Compound; Symmetry; Case; measured; Theory; Remark; Result
Bi2Te3; P21/m; -; Bi2Te3 (R-3m): volume = 33.87 Å³/atom (diffraction); PET-OMat-S (machine-learned potential); -; cell volume per atom 38 Å³ per atom
Zr4Fe2Pd2Bi3Sb; C2, #5; -; -; M05-2X; -; calculated VBM–CBM gap 3.0 eV
Pb5GeSe6; C2/m, #12; -; -; MACE-MPA-0 (machine-learned potential); -; "G_VRH 22.09 GPa; polycrystalline Young's modulus (Hill) 56.91 GPa; polycrystalline Poisson's ratio ν (Hill average) 0.288; longitudinal wave speed cL in a polycrystal 3.133 km s⁻¹; transverse acoustic velocity vT in polycrystalline form 1.709 km s⁻¹; elastic Debye temperature θD 184.8 K"
La4NiPt3Zn2; Cm, #8; -; -; PBEsol; -; bulk modulus K 97 GPa
rock-salt BaTe; Fm-3m; at 1 GPa; -; BLYP; -; me* 0.36 m_0
Rb2TaCl6; Fm-3m; -; Rb2TaCl6 (phase not stated): formation enthalpy = -1669 kJ/mol (single crystal, 298 K); HSE06; doubtful: it includes the strain energy of another functional's geometry; ΔEf -1.7 eV/atom
CsPH2; Imm2; -; -; PBEsol; -; me* 0.63 m_0
ScNaSSe; R3m, #160; -; -; r2SCAN; -; me* 0.97 m_0